Simulation summary

Crystal; Symmetry; System; Theory; Remark; Result; experimental value
trigonal GeAs₄Te₇; P3̄m1; -; r2SCAN+rVV10; -; "mass density 6.30 g/cm^3; E_compound − E_competing phases 21 meV per atom; crystal binding energy relative to isolated atoms 2.82 eV atom⁻¹"; -
orthorhombic iron nickel phosphide Fe₂Ni₆P; Cmmm; -; LDA; -; formation energy from the elements -0.18 eV atom⁻¹; -
monoclinic CdSrB₂O₅; C2/c; (110)-oriented surface; r2SCAN; -; surface energy γ 0.63 J m-2; -
orthorhombic potassium manganese germanide KMn₅Ge₃; Cmcm; -; r2SCAN; -; "site magnetic moment (max.) 3.89 μ_B; magnetisation μ0M 0.00 T; absolute value of the spin polarization at EF 0.00 %; energy of the lowest non-ferromagnetic order relative to the ferromagnetic state -149 meV per magnetic atom"; -
NdPa2O6; P-3m1; -; r2SCAN; 4f moments left out; total magnetic moment per atom 0.00 Bohr magnetons per atom; -
cubic titanium osmium germanide Ti₃Os₄Ge; Im3̄m; -; r2SCAN; -; K0 270 GPa; -
hexagonal intermetallic YCu₂Al₃; P6/mmm; (112̄1)-oriented surface; r2SCAN; -; surface energy γ 1.44 J m-2; -
Cs3Li2SiAs3; C2/m; (001) surface; band alignment in G0W0 (on r2SCAN's bands); -; "G0W0 ionization potential 2.24 eV; depth of the G0W0 conduction band minimum below the vacuum level at the most stable surface -0.07 eV"; -
triclinic sodium lithium molybdenum selenide Na₃LiMo₆Se₈; P1̄; -; r2SCAN, harmonic; -; "lowest zone-centre optical mode frequency calculated with r2SCAN (negative if imaginary) 61 cm⁻¹; frequency of the top phonon branch at Γ at the r2SCAN level, ignoring LO-TO splitting 403 cm⁻¹; lowest cell-doubling phonon frequency (r2SCAN, negative if imaginary) 32 cm⁻¹; phonon ω_min (r2SCAN, negative if imaginary, else 0) 0 cm⁻¹; maximum phonon frequency (r2SCAN) 412 cm⁻¹; average phonon frequency (r2SCAN) 187 cm⁻¹"; -
K4IrGaSn9; I4mm; -; r2SCAN+rVV10; -; "mass density 4.65 g/cm^3; E_compound − E_competing phases 116 meV per atom; crystal binding energy relative to isolated atoms 3.22 eV atom⁻¹; DOS at EF 0.10 per eV per atom"; -
orthorhombic Sn₁₀In₁₂Mg₂PTe₂₃; Imm2; -; r2SCAN; -; formation energy from the elements -0.35 eV atom⁻¹; -
trigonal intermetallic NiCuSn₂; P3̄m1; (011̄2)-oriented surface, nonmagnetic calculation; r2SCAN; -; surface energy γ 1.21 J m-2; -
rhombohedral thallium strontium oxide Tl₂SrO₂; R3̄m; -; HSE06; -; "calculated smallest direct gap 2.74 eV; calculated SOC-corrected band gap 2.41 eV; mass density 7.42 g/cm^3; E_compound − E_competing phases 6 meV per atom"; -
monoclinic Ba₄Ce₄O₁₃; Pm; -; HSE06; -; calculated Eg 4.00 eV; -
monoclinic GaSc₈Cu₁₆Y₇Te₃₂; Cm; -; HSEsol; -; formation energy from the elements -0.97 eV atom⁻¹; -
cubic silver iridium oxide AgIrO₃; F4̄3m; -; r2SCAN; -; "mass density 9.06 g/cm^3; E_compound − E_competing phases 22 meV per atom; crystal binding energy relative to isolated atoms 4.32 eV atom⁻¹; DOS at EF 0.38 per eV per atom"; -
tetragonal intermetallic TiNiAu; P4/nmm; -; vdW-DF-cx; -; volume per atom 14.3 Å³/atom; -
Mg3WN4; Pmc21; -; r2SCAN+rVV10; -; K0 134 GPa; -
tetragonal magnesium molybdenum tin antimonide Mg₇MoSn₈Sb₁₆; P4̄; (102)-oriented surface; r2SCAN+rVV10; may be polar; surface energy γ 0.60 J m-2; -
monoclinic intermetallic Zr₄Mn₃Fe₃Ni₂; C2/m; -; r2SCAN; -; formation energy from the elements -0.26 eV atom⁻¹; -
NaSr4SiS4; Ccce; -; r2SCAN; -; formation energy from the elements -1.96 eV atom⁻¹; -
YMnZr5Mo11O48; Cm; -; r2SCAN+rVV10; -; "mass density 4.01 g/cm^3; E_compound − E_competing phases 55 meV per atom; crystal binding energy relative to isolated atoms 6.11 eV atom⁻¹"; -
triclinic tin vanadium bromide SnV₂Br₆; P1̄; -; r2SCAN+rVV10; -; volume per atom 28.9 Å³/atom; -
Hf4Ge2SbTe; Amm2; -; r2SCAN; -; formation energy from the elements -0.65 eV atom⁻¹; -
monoclinic copper tungsten oxide Cu₂WO₄; C2/c; -; r2SCAN; -; volume per atom 12.2 Å³/atom; Cu2WO4 (P1): volume 12.58 Å³/atom (diffraction)
monoclinic iron tin selenide Fe₂SnSe₅; P2₁/c; -; HSE06; -; calculated Eg 1.41 eV; -
monoclinic LiAsO₃; C2/m; -; PBEsol; -; formation energy from the elements -1.54 eV atom⁻¹; -
tetragonal intermetallic TaPd₂Cu; P4/mmm; -; r2SCAN; -; total magnetic moment per atom 0.00 Bohr magnetons per atom; -
monoclinic SrCaO₄H₂; P2/m; -; HSE06; -; calculated Eg 4.80 eV; -
PbSi3C4; P-43m; (311) surface; r2SCAN; may be polar; surface energy γ 1.86 J m-2; -
tetragonal MgLi₂SiTe₄; I4̄; -; r2SCAN+rVV10; -; volume per atom 30.3 Å³/atom; -
trigonal ZnBe₃Po₄; P3m1; -; r2SCAN+rVV10; -; "shear modulus G 29 GPa; elastic modulus (E) 73 GPa"; -